Calculated properties

* MgZnO2 [#65], +0.8% biaxial strain in the (001) plane: rigid-ion Morse (force field) E_strain 0.486 meV atom⁻¹, average in-plane normal stress (+ tensile, − compressive) 0.814 GPa
* MoWS4 [#187], +1% biaxial strain in the (0001) plane: PBE+D3(BJ) lattice parameter a 3.183 Å, unit-cell parameter c 12.08 Å, ρ 6.393 g cm⁻³, mean NN distance 2.410 Å, minimum distance from W to its nearest neighbors 2.414 Å, largest W–ligand distance in the first coordination shell 2.414 Å
* In2GaPAs2 [Cm], +1% biaxial strain in the (001) plane: SevenNet-l3i5 (machine-learned potential) E_strain 1.617 meV atom⁻¹, average in-plane normal stress (+ tensile, − compressive) 0.972 GPa
* NbWS4 [P-6m2]: DFT (LDA) density of states within about 0.2 eV of the Fermi energy 0.413 states/eV per atom
* Sr5Al9 [#166], -2% biaxial strain in the (0001) plane: DFT (PBE) volume per atom 24.6 Å³ per atom [experimental value: unstrained Sr5Al9 (R-3m): volume = 25.47 Å³/atom (diffraction)]
* GaAlP2 [#160], at 0.5 GPa: MACE-MPA-0 (machine-learned potential) volume per atom 20.7 Å³ per atom
* PdNiAuZn [#129]: PET-OMat-S (machine-learned potential) volume per atom 14.4 Å³ per atom
* demicheleite-(I) (BiSI) [#62], -3% uniaxial strain along [100]: r²SCAN+rVV10 electron effective mass 0.36 m_0
* ScInN2 [R-3m], -3.6% biaxial strain in the (0001) plane: GW (G0W0@PBE) calculated band-gap energy 2.68 eV
* PdCdP4 [#7], on the lattice of PdZnP4: HSEsol calculated direct band gap 1.227 eV
* HfSSe, atomically thin sheet: hybrid DFT (HSE06) calculated band-gap energy 1.43 eV
* Sc5Al2N7 [R-3m]: PET-MAD-S 1.6 (machine-learned potential) volume per atom 10.4 Å³ per atom